[DFT-PBE] delta′-NbN, uniaxially strained by +3% along [0001]: calculated band gap = 0.0 eV; vs measured: unstrained NbN (Fm-3m): band gap = 0 eV (a metal, no gap)
[GW (G0W0@PBE)] zinc-blende ZnTe: calculated band gap = 1.8 eV; vs measured: band gap = 2.26 eV
[AM05] B2 RuSi: calculated band gap = 0.0 eV; vs measured: RuSi (P213): band gap = 0.26 eV (electrical transport)
[r²SCAN+D3(BJ)] SnZrTe₄, two-dimensional crystal, isotropic in-plane strain of -0.8%: calculated band gap = 0.0 eV
[hybrid DFT (HSE06)] PbSnTe2 in R-3m: calculated band gap = 0.6 eV
[PBE0@PBE] Al₄GaInAs₆ in P3m1: calculated band gap = 2.1 eV
[GFN1-xTB (tight binding)] AlB₅N₆ in Amm2 (remark: doubtful: it relaxed to a cell whose proportions differ from the given one's by over 8%): calculated band gap = 1.0 eV
[DFT (r2SCAN)] Al₂CuAg in P4/mmm: calculated band gap = 0.0 eV
[LAK] Al₂Ca in I4/mmm: calculated band gap = 0.0 eV
[DFT (r2SCAN)] Pd₄ZrCaP₄ in C2/m, +0.5% biaxial strain parallel to (100): calculated band gap = 0.0 eV
[LAK] ordered Ge₀.₂₅Si₀.₇₅ in P3m1, at the lattice parameters of SnSi₃: calculated band gap = 1.1 eV
[hybrid DFT (HSE06)] ordered ZrS₁.₅Se₀.₅, two-dimensional crystal: calculated band gap = 1.8 eV
[r²SCAN+rVV10] TiO₂ in P4₂/nmc, at the lattice parameters of ZrO₂: calculated band gap = 2.1 eV; vs measured: unstrained TiO2 (phase not stated): band gap = 3.01 eV
[DFT-PBE] cubic ZrCs₂I₆: calculated band gap = 1.8 eV
[hybrid DFT (HSE06)] Ba2CaHf3O9 in P-3m1: calculated band gap = 5.2 eV
[DFT (LDA)] AuSb₂ in Fm3̄m: calculated band gap = 0.0 eV; vs measured: AuSb2 (C2): band gap = 0 eV (a metal, no gap)